Calculated properties

crystal  space group  case  observed  method  remark  result
Ru  -  (111) film, about 11 Å thick  -  PBEsol  -  work function 5.05 eV
Bi2As2Se3Te3  -  sheet  -  PBEsol  -  mean distance to the nearest neighbour 2.794 Å; height between the outermost atoms 7.209 Å; lattice constant a 4.044 Å; lattice constant b 6.979 Å; mean distance from As to its 6 nearest neighbours 2.808 Å
Pb5Sn3Se8  P2/m  neutral Se vacancy (site 3 of 5), 32-atom cell  -  PBE  -  largest spin moment on one atom 0.000 μB
delafossite PtCoO$_2$  -  (11$\bar{2}$0) surface, 7.0 Å thin film  bulk PtCoO2 (delafossite 3R, R-3m): band gap 0 eV (metallic, no gap)  PBEsol  -  computed band gap 0.00 eV
C1 N1 Nb1 Ta1  I$\bar{4}$m2  -  -  rev-vdW-DF2  doubtful: it includes the strain energy of another functional's geometry  energy of mixing from Nb2CN and Ta2CN in the P4/mmm structure -6.499 meV/atom
nickel phosphide Ni$_2$P  P$\bar{6}$2m  -  formation enthalpy -184.9 kJ/mol, or -0.6388 eV/atom (hexagonal, 298 K)  PW91  -  energy of formation -0.49 eV per atom
Te  -  thin (0001)-oriented layer, ca. 14 Å thick  -  PBEsol  -  work function 4.67 eV
Y4Bi3Sb  Pm-3m  -  -  PBE  -  transverse speed of sound in a polycrystal 2.111 km/s; elastic Debye temperature 221.7 K
Ag  -  thin (001)-oriented layer, approximately 8 Å thick, with Pt on the outermost Ag sites  -  PBE  doubtful  density of states within about 0.2 eV of the Fermi level 0.867 states/eV per atom
ZnTe  F-43m  neutral Zn vacancy, 32-atom cell, Te-rich  -  r2SCAN  -  defect formation energy 1.27 eV
intermetallic PtPd$_2$  I4/mmm  (001) surface, 5.9 Å thin film  -  r2SCAN  -  density of states within about 0.2 eV of the Fermi level 2.042 states/eV per atom
O4 Si1 Sn1  C222$_1$  N$_{\mathrm{O}}$ defect (site 1 of 2), 1/16 substitution  -  HSE06  -  computed gap between filled and empty levels 3.128 eV; net spin moment of the cell 1 μB; largest spin moment on one atom 0.603 μB